DFT results

Task: estimate the r²SCAN result for ordered Hg0.25Zn0.75S (Pm).
Answer: a 6.408 Å, cell length b 3.875 Å, c-axis length 6.777 Å, crystal density 5.180 g cm⁻³, average nearest-neighbour interatomic distance 2.356 Å and conventional-cell β 90.13 °

Q: What does LDA give for MgZn4S5 (R3m) (at 16 GPa)?
A: The a is 3.605 Å, the c-axis length is 44.45 Å, the crystal density is 4.443 g cm⁻³, the average nearest-neighbour interatomic distance is 2.202 Å, the d_min(Mg–first shell) is 2.263 Å and the maximum distance from Mg to its first-shell neighbors is 2.290 Å.

Q: What does PBE give for In3AlNSb3 (Pmm2) (+0.5% biaxial strain in the (001) plane)?
A: The a is 4.326 Å, the cell length b is 4.378 Å, the c-axis length is 12.20 Å, the crystal density is 5.395 g cm⁻³, the average nearest-neighbour interatomic distance is 2.590 Å and the d_min(In–first shell) is 2.366 Å.

Task: estimate the PBE+U result for SrTlMnO4 (P212121).
Answer: a 5.906 Å, cell length b 7.653 Å and c-axis length 10.09 Å

Task: estimate the r²SCAN result for HfTaC2 (Pm).
Answer: a 5.563 Å, cell length b 3.213 Å, c-axis length 7.872 Å, crystal density 13.58 g cm⁻³, average nearest-neighbour interatomic distance 2.256 Å and conventional-cell β 90.09 °
When Ta0.5Hf0.5C (alloy, rock salt, Fm-3m) is measured, the density is 13.6 g/cm³ (X-ray diffraction).

Task: estimate the r²SCAN result for PbMg5S3Se3 (Cm) (at 4 GPa).
Answer: a 14.70 Å, cell length b 4.073 Å, c-axis length 9.879 Å, crystal density 3.772 g cm⁻³, average nearest-neighbour interatomic distance 2.452 Å and d_min(Se–first shell) 2.479 Å

Task: estimate the PBE result for lanarkite (Pb2SO5).
Answer: a 14.01 Å, cell length b 5.807 Å, c-axis length 7.203 Å, crystal density 6.566 g cm⁻³, average nearest-neighbour interatomic distance 1.811 Å and conventional-cell β 114.7 °
In the lab, it shows a = 13.746, b = 5.696, c = 7.066 Å (on the paper's own axes) and a density of 6.92 g/cm³ (lanarkite, given as specific gravity).

Task: estimate the PBEsol result for ordered YSc0.5In0.5N2 (R3m).
Answer: a 3.352 Å, c-axis length 32.23 Å, crystal density 6.252 g cm⁻³ and average nearest-neighbour interatomic distance 2.334 Å

Q: What does PBEsol give for ordered PbZr0.5Ti0.5O3 (Amm2)?
A: The a is 4.015 Å, the cell length b is 7.998 Å, the c-axis length is 8.388 Å, the crystal density is 8.007 g cm⁻³ and the average nearest-neighbour interatomic distance is 2.034 Å.

Task: estimate the LDA result for BeGa (P-6m2) (at 8 GPa).
Answer: a 2.719 Å, c-axis length 3.635 Å, crystal density 5.619 g cm⁻³, average nearest-neighbour interatomic distance 2.402 Å and avg. NN distance at the Ga site (12 neighbors) 2.560 Å

Q: What does PBE give for NdMn2Si3 (I4/mmm)?
A: The a is 3.998 Å and the c-axis length is 25.45 Å.

Q: What does PBEsol give for ordered Hg0.5Zn0.5S0.75Se0.25 (P3m1)?
A: The a is 3.989 Å, the c-axis length is 13.37 Å, the crystal density is 6.373 g cm⁻³ and the average nearest-neighbour interatomic distance is 2.422 Å.

Q: What does PBE give for Pb6SSe5 (C2/m) (at 1 GPa)?
A: The a is 7.523 Å, the cell length b is 13.03 Å, the c-axis length is 7.524 Å, the crystal density is 7.975 g cm⁻³, the average nearest-neighbour interatomic distance is 3.039 Å and the d_min(S–first shell) is 3.017 Å.

Q: What does PBE give for PbSb2O6 (P-31m)?
A: The a is 5.382 Å, the c-axis length is 5.471 Å, the crystal density is 6.614 g cm⁻³, the average nearest-neighbour interatomic distance is 2.089 Å, the d_min(O–first shell) is 2.025 Å and the maximum distance from O to its first-shell neighbors is 2.025 Å.
As measured, it has a = 5.298, c = 5.375 Å (hexagonal, X-ray diffraction).

Task: estimate the PBE+U result for Ca3FeO4F (I4/mcm).
Answer: a 6.452 Å and c-axis length 11.21 Å

Task: estimate the PBE result for ordered Sn1.5Ge0.5SiN4 (Pm) (+1% biaxial strain in the (100) plane).
Answer: a 8.293 Å, cell length b 3.236 Å, c-axis length 8.432 Å, crystal density 5.057 g cm⁻³, average nearest-neighbour interatomic distance 1.860 Å and d_min(N–first shell) 1.738 Å

Task: estimate the PBEsol result for ordered Ga0.625Al0.375As0.25Sb0.75 (Pm).
Answer: a 7.343 Å, cell length b 4.253 Å, c-axis length 13.98 Å, crystal density 4.983 g cm⁻³, average nearest-neighbour interatomic distance 2.567 Å and conventional-cell β 90.03 °

Task: estimate the rVV10 result for MoSTe (P3m1) (-2% biaxial strain in the (0001) plane).
Answer: a 3.333 Å, c-axis length 26.93 Å, crystal density 6.552 g cm⁻³, average nearest-neighbour interatomic distance 2.570 Å, d_min(Mo–first shell) 2.443 Å and maximum distance from Mo to its first-shell neighbors 2.744 Å

Task: estimate the PBEsol result for WO3 (P21/c).
Answer: a 5.327 Å, cell length b 5.281 Å, c-axis length 7.719 Å, crystal density 7.091 g cm⁻³ and conventional-cell β 90.68 °
In the lab, WO3 (triclinic, P-1) shows a density of 7.16 g/cm³.

Task: estimate the PBE result for CrMoN2 (P-3m1) (+1.2% biaxial strain in the (0001) plane) (remark: doubtful).
Answer: a 2.830 Å, c-axis length 5.365 Å, crystal density 7.850 g cm⁻³, average nearest-neighbour interatomic distance 2.085 Å, d_min(N–first shell) 2.055 Å and maximum distance from N to its first-shell neighbors 2.176 Å

Task: estimate the PBE result for Li4GaBSb2 (R-3m) (at 3 GPa).
Answer: a 4.504 Å, c-axis length 43.88 Å, crystal density 4.547 g cm⁻³, average nearest-neighbour interatomic distance 2.648 Å, d_min(Sb–first shell) 2.613 Å and maximum distance from Sb to its first-shell neighbors 3.226 Å

Q: What does PBEsol give for LiMg14SbO16 (P4/mmm) (-1.5% biaxial strain in the (110) plane)?
A: The a is 8.523 Å, the c-axis length is 4.218 Å, the crystal density is 3.930 g cm⁻³, the average nearest-neighbour interatomic distance is 2.049 Å, the d_min(Sb–first shell) is 2.109 Å and the maximum distance from Sb to its first-shell neighbors is 2.235 Å.

Q: What does PBE give for Lu3Ni2Sn2 (Pbcm)?
A: The a is 5.686 Å, the cell length b is 8.031 Å and the c-axis length is 12.88 Å.

Q: What does r2SCAN+rVV10 give for GaBAsP (R3m) (-0.75% uniaxial strain along [1-100])?
A: The a is 3.590 Å, the c-axis length is 17.91 Å, the crystal density is 4.625 g cm⁻³, the average nearest-neighbour interatomic distance is 2.088 Å, the d_min(As–first shell) is 2.175 Å and the maximum distance from As to its first-shell neighbors is 2.430 Å.

Task: estimate the PBE result for BaSrAl8 (Cmmm) (-0.8% uniaxial strain along [100]).
Answer: a 6.336 Å, cell length b 11.31 Å, c-axis length 6.393 Å, crystal density 3.196 g cm⁻³, average nearest-neighbour interatomic distance 2.831 Å and d_min(Sr–first shell) 3.435 Å

Task: estimate the PBEsol result for ordered Hf0.5Ti0.5N (P-6m2) (-1% biaxial strain in the (11-20) plane).
Answer: a 3.011 Å, c-axis length 5.170 Å, crystal density 10.32 g cm⁻³, average nearest-neighbour interatomic distance 2.144 Å, d_min(Hf–first shell) 2.194 Å and maximum distance from Hf to its first-shell neighbors 2.208 Å

Task: estimate the PBEsol result for Nb (Im-3m) (at 12 GPa).
Answer: a 3.208 Å, crystal density 9.348 g cm⁻³, average nearest-neighbour interatomic distance 2.778 Å, d_min(Nb–first shell) 2.778 Å, maximum distance from Nb to its first-shell neighbors 2.778 Å and relative volume change -5.651 %
When Nb (Im-3m) at ambient pressure is measured, a = 3.3 Å (293 K, X-ray diffraction). When Nb (bc cubic, Im-3m) at ambient pressure is measured, the density is 8.57 g/cm³ (293 K).

Q: What does PBEsol give for δ3-molybdenum mononitride?
A: The a is 5.682 Å, the c-axis length is 5.630 Å, the crystal density is 9.280 g cm⁻³ and the average nearest-neighbour interatomic distance is 2.134 Å.
As measured, it has a = 5.725, c = 5.608 Å (hexagonal, N superlattice). As measured, MoN (hexagonal) has a density of 9.18 g/cm³ (theoretical (full) density).

Q: What does PBE give for Al3AsSb2 (P3m1)?
A: The a is 4.279 Å, the c-axis length is 21.16 Å, the crystal density is 3.954 g cm⁻³ and the average nearest-neighbour interatomic distance is 2.590 Å.

Task: estimate the PBE+U result for NaMnTiO4 (Pnma).
Answer: a 9.168 Å, cell length b 3.042 Å and c-axis length 11.39 Å

Q: What does PBE+D3(BJ) give for SbNbS4 (P-6m2)?
A: The a is 3.409 Å, the c-axis length is 12.02 Å, the crystal density is 4.708 g cm⁻³ and the average nearest-neighbour interatomic distance is 2.560 Å.

Task: estimate the r²SCAN result for SiO2 (I4/mmm).
Answer: a 8.941 Å, c-axis length 5.233 Å, crystal density 1.908 g cm⁻³ and average nearest-neighbour interatomic distance 1.603 Å
As measured, SiO2 (amorphous, fused quartz fiber) has a density of 2.2 g/cm³.